First-principles data

- Gd4Te7 in P-42m: DFT (r2SCAN) (remark: the magnetic order is undecided) largest local moment 7.06 μB, net magnetization 0.00 T, magnitude of the spin polarisation P at the Fermi energy 0.00 %, magnetic energy difference ΔE = E_other − EFM (lowest-energy other order) -2 meV per magnetic atom
- MoRuBe in Pnma: r2SCAN+rVV10 theoretical density 9.36 g/cc, energy relative to the most stable decomposition products 84 meV/atom, cohesion energy 5.68 eV/atom, Fermi-level density of states 0.52 per eV per atom
- CsAl(SeO4)2 in P-3: DFT (r2SCAN) bulk modulus B0 31 GPa
- HfMnCo4 in F-43m: DFT (r2SCAN) cell volume per atom 13 Å³/atom
- double perovskite cesium sodium bismuth chloride: DFT (r2SCAN) cell volume per atom 32 Å³/atom; vs measured: volume 31.87 Å³/atom (298 K, diffraction)
- zirconium triselenide (ZrSe3) in P21/m: hybrid DFT (HSE06) computed energy band gap 0.7 eV; vs measured: optical gap 1.25 eV (ZrSe3 type)
- Nb2Cr2C3 in R-3m, spin-unpolarized: DFT (r2SCAN) bulk modulus B0 268 GPa
- Zr4BN2 in C2/m: isotropic Eliashberg theory in r2SCAN Tc (isotropic Migdal–Eliashberg) 0.8 K
- AcAlO3 in Pm-3m: AMSET (on r2SCAN's bands) electron mobility (μe) in the PD 82.4 cm²/(V s), μp in the photodiode 14.1 cm²/(V s)
- Tl2Pt3SnS6 in P-3m1: DFT (r2SCAN) net magnetization 0.0 μ_B/atom
- BeZnSi2P4 in I-4: DFT (r2SCAN) TDDFT absorption depth at 30.4 nm 117.9 nm, TDDFT absorption depth at 58.4 nm 32.4 nm, TDDFT reflectance at 30.4 nm 0.20 %, TDDFT reflectance at 58.4 nm 9 %
- Co3GaAl3 in R-3m: DFT (r2SCAN) (remark: the magnetic order is undecided) net magnetization 0.0 μ_B/atom
- Th5Sc3 in P4/mmm: DFT (r2SCAN) cell volume per atom 30 Å³/atom
- V3MoO6(10-14) in R3: r2SCAN+rVV10 E_surf 2.0 J m⁻²
- Hf2Cr3Si in P63/mmc: DFT (r2SCAN) bulk modulus B0 130 GPa
- Ga8As7P in F-43m: DFT (r2SCAN) cell volume per atom 22 Å³/atom
- Zn3SeS2 in Cc: DFT (r2SCAN) aa component of the lattice thermal conductivity tensor at room temperature (BTE with r2SCAN force constants) 18.93 W m-1 K-1, BTE-calculated b-direction phonon thermal conductivity κph at room temperature in r2SCAN 16.52 W m-1 K-1, c-axis κ_lat at room temperature from first-principles Boltzmann transport (r²SCAN) 18.83 W m-1 K-1, mean free path above which phonons carry half of the heat at room temperature (Boltzmann transport, r²SCAN) 229.3 nm, direction-averaged phonon thermal conductivity of the isotopically pure crystal at room temperature from the Boltzmann transport equation with r2SCAN 18.88 W m-1 K-1, fractional four-phonon contribution to the inverse lifetime of heat-carrying phonons at room temperature from Boltzmann transport theory at the r2SCAN level 14.7 %
- MgZnPtO4(110) in P4122: DFT (r2SCAN) VBM depth below vacuum 5.5 eV
- Mg3Ir in P63/mmc: DFT (r2SCAN) net magnetization 0.0 μ_B/atom
- Zn3Al2Te6 in C2: hybrid DFT (HSE06) computed energy band gap 2.3 eV
- Nd2SnTe(101) in I41/amd: DFT (r2SCAN) E_surf 0.7 J m⁻²
- NiGeTeO6 in P-31c: r2SCAN+U theoretical density 6.19 g/cc, energy relative to the most stable decomposition products 18 meV/atom
- InGa3N4 in Cm: DFT (r2SCAN) shear modulus μ 92 GPa, Young's modulus 235 GPa
- barium metaniobate (BaNb2O6) in Pmma: DFT (r2SCAN) E_f -3.1 eV/atom